Simulation summary

crystal, space group, system, theory, remark, result, measured
hexagonal MgYCu₂, "P6₃/mmc, No. 194", under 20 GPa pressure, DFT-PBEsol, -, density of electronic states g(E) within roughly 0.2 eV on either side of the Fermi level 0.699 states/eV per atom, -
trigonal Nb₃CrAl₂C₂, "P3m1, No. 156", -, DFT (r2SCAN), -, density of electronic states g(E) within roughly 0.2 eV on either side of the Fermi level 0.393 states/eV per atom; G_H 120.9 GPa; E_Hill 298.0 GPa; C11 331.9 GPa; C12 103.4 GPa; C13 124.0 GPa, -
orthorhombic RuCo₄Si₅, "Cmmm, No. 65", -, DFT-PBEsol, -, density of electronic states g(E) within roughly 0.2 eV on either side of the Fermi level 0.627 states/eV per atom; spin polarisation near the Fermi level -17.64 %; max. atomic spin moment m_s 0.453 μ_B, -
monoclinic AuPSe₂, "Pm, No. 6", at the lattice parameters of AuPS₂, r2SCAN+D3(BJ), -, density of electronic states g(E) within roughly 0.2 eV on either side of the Fermi level 0.242 states/eV per atom; avg. Fermi velocity v_F 3.157 10⁵ m/s, -
tetragonal Ta₂FeZn, "P4/mmm, No. 123", -, hybrid DFT (HSE06), -, density of electronic states g(E) within roughly 0.2 eV on either side of the Fermi level 0.442 states/eV per atom; avg. Fermi velocity v_F 5.401 10⁵ m/s, -
hexagonal MnCo₃, "P6̄m2, No. 187", at the lattice parameters of WCo₃, DFT-PBEsol, -, "density of electronic states g(E) within roughly 0.2 eV on either side of the Fermi level 1.286 states/eV per atom; avg. Fermi velocity v_F 2.025 10⁵ m/s; spin polarisation near the Fermi level -37.02 %; max. atomic spin moment m_s 2.995 μ_B; magnetocrystalline anisotropy per atom (positive favours an easy axis over an easy plane) -0.307 meV/atom; MCA energy density (+ easy axis, − easy plane) -4.126 MJ/m³", "unstrained Co0.75Mn0.25 (alloy, Fm-3m): ordered moment = 0.6 μB (for Co, average moment)"
CeNi, Cmcm, -0.5% uniaxial strain along [010], MGGAC, -, density of electronic states g(E) within roughly 0.2 eV on either side of the Fermi level 2.003 states/eV per atom; avg. Fermi velocity v_F 1.728 10⁵ m/s, -
tetragonal CdHgSeTe, "P4/nmm, No. 129", -, DFT-PBEsol, -, density of electronic states g(E) within roughly 0.2 eV on either side of the Fermi level 0.463 states/eV per atom, -
CrPt4Ni3, I4/mmm, -2.4% uniaxial strain along [001], DFT (r2SCAN), -, density of electronic states g(E) within roughly 0.2 eV on either side of the Fermi level 0.977 states/eV per atom; spin polarisation near the Fermi level -36.88 %; max. atomic spin moment m_s 2.859 μ_B, -
orthorhombic AgCu₄CoSn₂, "Pmm2, No. 25", biaxially strained by +2% in the (010) plane, DFT-PBEsol, doubtful, density of electronic states g(E) within roughly 0.2 eV on either side of the Fermi level 0.551 states/eV per atom; spin polarisation near the Fermi level -24.10 %; max. atomic spin moment m_s 0.570 μ_B; strain-induced change in total energy 6.846 meV/atom, -
monoclinic ZrTi₂V₆, "C2/m, No. 12", -, DFT (r2SCAN), doubtful: the cell may not be fully relaxed, density of electronic states g(E) within roughly 0.2 eV on either side of the Fermi level 1.465 states/eV per atom, -
orthorhombic Pd₃Al, "Cmmm, No. 65", at the lattice parameters of Ni₃Al, hybrid DFT (HSE06), -, density of electronic states g(E) within roughly 0.2 eV on either side of the Fermi level 0.252 states/eV per atom, -
tetragonal Ba₂OsAs₂, "I4/mmm, No. 139", -, DFT (LDA), -, density of electronic states g(E) within roughly 0.2 eV on either side of the Fermi level 0.551 states/eV per atom; spin polarisation near the Fermi level -26.48 %; max. atomic spin moment m_s 0.267 μ_B, -
rhombohedral FeNiTi₂O₆, "R3, No. 146", -, DFT-PBEsol, -, density of electronic states g(E) within roughly 0.2 eV on either side of the Fermi level 0.668 states/eV per atom; spin polarisation near the Fermi level -100 %; max. atomic spin moment m_s 3.650 μ_B, -
rhombohedral Zr₅Al₂C₂N, "R3̄m, No. 166", -, DFT (r2SCAN), -, density of electronic states g(E) within roughly 0.2 eV on either side of the Fermi level 0.322 states/eV per atom, -
B2 VRu, "Pm3̄m, No. 221", "uniaxial [111] strain of +2.4%, laterally clamped", WC, -, density of electronic states g(E) within roughly 0.2 eV on either side of the Fermi level 1.745 states/eV per atom; avg. Fermi velocity v_F 2.883 10⁵ m/s, -
Zr3Au2In, P4/mmm, -, DFT-PBEsol, -, density of electronic states g(E) within roughly 0.2 eV on either side of the Fermi level 0.854 states/eV per atom, -
hexagonal V₂AlN, "P6₃/mmc, No. 194", at the lattice parameters of Ti₂AlN, r2SCAN+rVV10, -, density of electronic states g(E) within roughly 0.2 eV on either side of the Fermi level 0.795 states/eV per atom, -
cubic TaW₂Al, "Fm3̄m, No. 225", at the lattice parameters of TaW₂Cu, PBEsol+SOC, -, density of electronic states g(E) within roughly 0.2 eV on either side of the Fermi level 0.861 states/eV per atom, -
tetragonal FeHf₂Si₂, "P4/mbm, No. 127", -, OFR2, -, density of electronic states g(E) within roughly 0.2 eV on either side of the Fermi level 0.617 states/eV per atom, -
tetragonal Mn₂NiGe, "P4/mmm, No. 123", -, PBEsol+SOC, -, density of electronic states g(E) within roughly 0.2 eV on either side of the Fermi level 0.914 states/eV per atom; max. atomic spin moment m_s 2.275 μ_B; largest magnitude of the atomic orbital moment μ_L 0.016 μ_B, -
hexagonal MnMoP₂, "P6₃/mmc, No. 194", -, AM05+SOC, -, density of electronic states g(E) within roughly 0.2 eV on either side of the Fermi level 0.577 states/eV per atom; max. atomic spin moment m_s 1.837 μ_B; largest magnitude of the atomic orbital moment μ_L 0.004 μ_B, -
In2Al2NAs3, Amm2, +6.75% shear strain between [100] and [001], SCAN, "doubtful: the average over energy may be far from the value at the Fermi level itself, and can even change the other way", density of electronic states g(E) within roughly 0.2 eV on either side of the Fermi level 0.114 states/eV per atom, -
monoclinic Ag₃In₂, "C2/m, No. 12", -, vdW-DF3-opt2, -, density of electronic states g(E) within roughly 0.2 eV on either side of the Fermi level 0.297 states/eV per atom, -